Simulation summary

formula; symmetry; method; cell volume per atom [A^3/atom]; experiment
CsVO3; Pbcm; LAK; 19.3; volume = 19.11 Å³/atom (diffraction)